{"compound": "SnSi4O9", "space_group": "C2", "method": "r2SCAN", "calculated electronic band gap [eV]": 3.75}
{"compound": "Pt3SSe5", "space_group": "P3m1, no. 156", "method": "rVV10", "E_form [eV atom⁻¹]": -0.37}
{"compound": "TiAg2In", "space_group": "P4mm", "method": "LDA", "E_form [eV atom⁻¹]": -0.07}
{"compound": "BaIn2", "space_group": "P63/mmc, no. 194", "method": "HSE06", "volume per atom [Å³ per atom]": 33.0}
{"compound": "Cu2O", "space_group": "Fm-3m, no. 225", "method": "PBEsol", "remark": "without LO-TO splitting", "ω_max(Γ) [1/cm]": 101, "measured": "Cu2O (cuprite, Pn-3m): highest zone-centre phonon = 605 cm⁻¹ (single crystal, infrared reflectance with Kramers-Kronig transformation)"}
{"compound": "CsSbS2", "space_group": "R-3m", "method": "MACE-MPA-0 (machine-learned potential)", "compression modulus [GPa]": 39}
{"compound": "BaZnGa", "space_group": "P4/nmm, no. 129", "method": "PBEsol", "elastic stiffness c44 [GPa]": 13.45, "polarization-averaged intraband plasma energy [eV]": 3.504, "ωp (basal plane) [eV]": 4.144, "free-carrier plasma energy in the c direction [eV]": 1.576, "direction-averaged ρλ [10⁻¹⁶ Ω m²]": 18.57, "in-plane ρ0 × λ (⊥ c) [10⁻¹⁶ Ω m²]": 13.57}
{"compound": "Pb3Zn2Se5", "space_group": "C2/m, no. 12", "system": "in the Pb3Zn2S5 lattice", "method": "PBEsol", "average nearest-neighbor distance [angstrom]": 2.502, "Se-site bond distance averaged over the first neighbor shell [angstrom]": 2.524}
{"compound": "InGa5B2N8", "space_group": "R3m, no. 160", "method": "HSE06", "volume per atom [Å³ per atom]": 10.5}
{"compound": "BaZrO3", "space_group": "Imma, no. 74", "system": "in the SrZrO3 lattice", "method": "PBEsol", "calculated electronic band gap [eV]": 3.39, "measured": "unstrained BaZrO3 (cubic perovskite, Pm-3m): band gap = 5.3 eV"}
{"compound": "K2Pb2S3", "space_group": "C2/m, no. 12", "method": "r2SCAN", "hole eff. mass (directional harmonic avg.) [m_0]": 0.548}
{"compound": "MoVTe4", "space_group": "P-6m2, no. 187", "method": "B3LYP", "largest local spin magnetic moment μ_spin [Bohr magnetons]": 1.311}